DFT results

OsO4 (C2/c) was studied in BEEF-vdW, where its a equals 9.774 angstrom, its b-axis length equals 4.733 angstrom, its length of lattice vector c equals 9.046 angstrom and its interaxial angle β equals 116.59 °.
PdCoO₂ delafossite was studied in LAK, where its a equals 2.887 angstrom and its length of lattice vector c equals 17.994 angstrom. Measurements on it find a = 2.831, c = 17.746 Å (delafossite 3R, hexagonal setting, powder X-ray diffraction).
Within B3LYP, cubic NdB₆ (Pm3̄m) is found to have an a of 4.141 angstrom. As measured, NdB6 (Pm-3m) has a = 4.11 Å (CaB6 type (D21)).
Within r2SCAN+rVV10, B1 PbTe is found to have an a of 6.492 angstrom. When it is measured, a = 6.45 Å (single crystal, single-crystal X-ray diffraction).